Formula, Space group, Case, lab value, Method, Remark, Result
GaBP2, R3m, -, -, HSE06@PBE, -, calculated smallest direct gap 2.001 eV
tetragonal CuPb2Zr, "P4/nmm, tetragonal", +2.4% isotropic strain within the (001) plane, -, PBEsol, doubtful, energy relative to the unstrained cell 10.07 meV/atom
HfFe6Ge6-type LuMn6Sn6, -, ferromagnetic (10-11) sheets with alternating magnetization, "LuMn6Sn6 (P6/mmm): ordered moment = 2.15 μB (for Mn, 2 K, neutron diffraction)", PBE, -, density of states within about 0.4 eV of the Fermi level 0.873 states/eV per atom; largest spin moment on one atom 3.020 μB; energy relative to the ferromagnetic start 112.6 meV per Mn atom
tetragonal MgO2Sn, "P4mm, tetragonal", -, -, LDA, -, volume 16.8 Å³ per atom
GeSi5N8, I-4, -, -, HSE06@PBE, -, calculated smallest direct gap 5.369 eV
tetragonal ordered Hf0.5Zr0.5O2, "P-4m2, tetragonal", +1.6% isotropic strain within the (110) plane, -, PET-OMAD-S (machine-learned potential), -, "energy relative to the unstrained cell 6.797 meV/atom; mean in-plane stress, positive in tension 5.945 GPa"
orthorhombic ordered Hf0.25Zr0.25Ti0.5S2, "Cmm2, orthorhombic", -, -, SevenNet-0+D3(BJ) (machine-learned potential), -, lowest optical phonon at the zone centre (negative if imaginary) -65.52 cm⁻¹
monoclinic RhRu, "C2/m, monoclinic", -, -, PBEsol, -, density of states within about 0.2 eV of the Fermi level 1.174 states/eV per atom; mean Fermi velocity 4.988 10⁵ m/s
orthorhombic ordered CrZr0.5Ti0.5N2, "Pmm2, orthorhombic", "under uniaxial strain of +1.5% in the [010] direction, other dimensions fixed", -, PBEsol, -, magnetic moment 0.54 μB per atom
cubic CaO3Zr, "Pm-3m, cubic", -, CaO3Zr (Pnma): formation enthalpy = -1766.9 kJ/mol (298 K), LAK, -, formation energy -3.46 eV per atom
orthorhombic ordered NbW0.5Mo0.5S4, "Pmm2, orthorhombic", uniaxial [100] strain of +2%, -, PBE+D3(BJ), -, volume 18.3 Å³ per atom
trigonal CaMoO6Ti, "P312, trigonal", -, -, PET-MAD-S 1.6 (machine-learned potential), -, elastic constant C44 45.29 GPa; Poisson's ratio (Hill average) 0.304; longitudinal speed of sound in a polycrystal 6.561 km/s; transverse speed of sound in a polycrystal 3.484 km/s; elastic Debye temperature 498.8 K
rhombohedral ordered Mg0.375Cd0.625Se0.25Te0.75, "R3m, rhombohedral", -, -, PBE0, -, calculated smallest direct gap 2.154 eV
monoclinic C6GePb3, "Cm, monoclinic", -, -, PET-MAD-S 1.6 (machine-learned potential), -, volume 17.0 Å³ per atom
montroydite (HgO), "Pnma, orthorhombic", -, "formation enthalpy = -90.7 kJ/mol (red, orthorhombic, 298 K)", SevenNet-0 (machine-learned potential), doubtful: it includes the strain energy of another functional's geometry, formation energy -0.31 eV per atom
orthorhombic ordered As2S2Te0.5Se0.5, "Imm2, orthorhombic", -, -, LDA, doubtful: it relaxed to a cell whose proportions differ from the given one's by over 8%, volume 23.5 Å³ per atom